First-principles data

[RPBE] Ga2InSb3 (I-4m2): calculated band gap E_g = 0.0 eV
[PBEsol] ordered ZnSe0.5Te0.5 (P3m1): hole effective mass (harmonic mean over directions) = 0.204 mₑ, VRH shear modulus G = 25.11 GPa, VRH Young's modulus = 65.56 GPa, C11 = 91.13 GPa, C12 = 41.54 GPa
[MACE-MPA-0 (machine-learned potential)] CaC6 (Pm-3m) (remark: without LO-TO splitting): maximum zone-center phonon frequency (no LO-TO splitting) = 1318 1/cm [lab value: CaC6 (R-3m): highest zone-centre phonon = 1504 cm⁻¹ (polycrystal, Raman)]
[PBEsol] TiSiC2 (R3m) (remark: doubtful): electron effective mass m* = 0.77 mₑ